With PBEsol+D3(BJ), we obtain for Ag2SnSe2Te (Cmc21) an enthalpy of formation of 0.05 eV atom⁻¹. Calculations on Ni5Ru4 (I4/mmm, #139) with HSE yield an enthalpy of formation of 0.30 eV atom⁻¹. Calculations on NbCoPb (P-62m) with OFR2 (remark: doubtful: it includes the strain energy of another functional's geometry) yield an enthalpy of formation of 0.28 eV atom⁻¹. Calculations on NTi6Y2 (P-3m1, #164) with r²SCAN yield an enthalpy of formation of -0.31 eV atom⁻¹. Calculations on HgTe7Zn6 (I-4m2, #119) with r²SCAN yield an enthalpy of formation of -0.51 eV atom⁻¹. With HSE, we obtain for 1T-MnTe2 (P-3m1) (remark: doubtful: it includes the strain energy of another functional's geometry) an enthalpy of formation of -0.30 eV atom⁻¹. Measurements on MnTe2 (Pa-3) find a formation enthalpy of -125 kJ/mol, or -0.431 eV per atom (at 298 K, from electromotive forces at 300–450 K). With GGA-PBEsol, we obtain for Bi2EuMg (I4/mmm, #139) an enthalpy of formation of -0.63 eV atom⁻¹. Calculations on Mo3VS7Te (Pm) with r²SCAN+D3(BJ) yield an enthalpy of formation of -0.94 eV atom⁻¹. Calculations on CuFe3 (Pm-3m, #221) with GGA-PBEsol yield an enthalpy of formation of 0.14 eV atom⁻¹. With GGA-PBEsol, we obtain for Br2Cl4K2Mn (I4/mmm, #139) an enthalpy of formation of -1.40 eV atom⁻¹. With HSE, we obtain for CdGeIn2O5 (P3m1, #156) (remark: doubtful: it includes the strain energy of another functional's geometry) an enthalpy of formation of -1.13 eV atom⁻¹. Calculations on AgBa4Li3Pd4Zn4 (R3m, #160) with r²SCAN+SOC yield an enthalpy of formation of -0.41 eV atom⁻¹.